HSEsol run on Sr3Fe2O4F2 (space group I4/mmm, No. 139) (remark: doubtful: the run may have ended in a false, metastable or unconverged electronic or spin state) finished: calculated VBM–CBM gap = 0.00 eV
HSE06 hybrid DFT run on CuGa2Te4 (space group Ama2) finished: calculated VBM–CBM gap = 0.00 eV
HSE06 hybrid DFT run on Ba2Hf13O22 (space group Cmce, No. 64) finished: calculated VBM–CBM gap = 0.00 eV
M11 run on Cd4ZnSTeSe3 (space group C2, No. 5), +2.4% strain along [010], no Poisson relaxation finished: calculated VBM–CBM gap = 6.45 eV
HSE06 hybrid DFT run on Mg3Y4Sn (space group R-3m, No. 166) finished: calculated VBM–CBM gap = 0.00 eV
r2SCAN meta-GGA run on TaW2 (space group Fd-3m, No. 227) finished: calculated VBM–CBM gap = 0.00 eV
OFR2 run on SrCaAu2Si2 (space group P-3m1, No. 164) finished: calculated VBM–CBM gap = 0.00 eV
HSE06 hybrid DFT run on HgSiSe (space group P3m1, No. 156) finished: calculated VBM–CBM gap = 0.00 eV
r2SCAN meta-GGA run on BaNiGe2 (space group Cmcm), on the lattice of BaNiSn2 finished: calculated VBM–CBM gap = 0.00 eV
HSE06 hybrid DFT run on MgCdZn2O4 (space group I-4m2, No. 119) finished: calculated VBM–CBM gap = 1.81 eV
HSEsol run on P (space group Pa-3), at 3 GPa finished: calculated VBM–CBM gap = 0.00 eV; vs experiment: P (black phosphorus (orthorhombic), Cmce) at ambient pressure: band gap 0.33 eV (4.4 K, scanning tunneling spectroscopy)
HSE06 hybrid DFT run on SnTa3Se6Te2 (space group P3m1, No. 156), at 4.5 GPa finished: calculated VBM–CBM gap = 0.00 eV
PBEsol+DMFT run on HfWVTe6 (space group P3m1) finished: calculated VBM–CBM gap = 0.00 eV
HSE06 hybrid DFT run on Pt2GaS3 (space group Cm) finished: calculated VBM–CBM gap = 0.00 eV
SOGGA11 run on Ti2Mn2Ir2GaSi (space group C222), spins up-up-down finished: calculated VBM–CBM gap = 0.00 eV
HSE06 hybrid DFT run on NiAgGe2 (space group P2_1/m, No. 11) finished: calculated VBM–CBM gap = 0.00 eV
HSE06 hybrid DFT run on SrMg2P2O8 (space group R-3, No. 148) finished: calculated VBM–CBM gap = 7.41 eV
HSE12 run on Ti2TaMoC3 (space group P1, No. 1) finished: calculated VBM–CBM gap = 0.00 eV
vdW-DF-cx run on CaPdP (space group P6_3/mmc, No. 194) finished: calculated VBM–CBM gap = 0.00 eV
HSE06 hybrid DFT run on Ti2Ge (space group I4/mcm) finished: calculated VBM–CBM gap = 0.00 eV
DFT-LDA run on ZrIrGa5 (space group P4/mmm, No. 123) finished: calculated VBM–CBM gap = 0.00 eV
DFT-LDA run on C4H12F4O2S2Sn2 (space group P-1, No. 2) finished: calculated VBM–CBM gap = 3.77 eV
PBEsol+D3(BJ) run on C22H8S6 (space group P-1), at 1 GPa finished: calculated VBM–CBM gap = 0.87 eV
HSE06 hybrid DFT run on VAu4 (space group C2/m, No. 12), +2% (100) biaxial strain finished: calculated VBM–CBM gap = 0.00 eV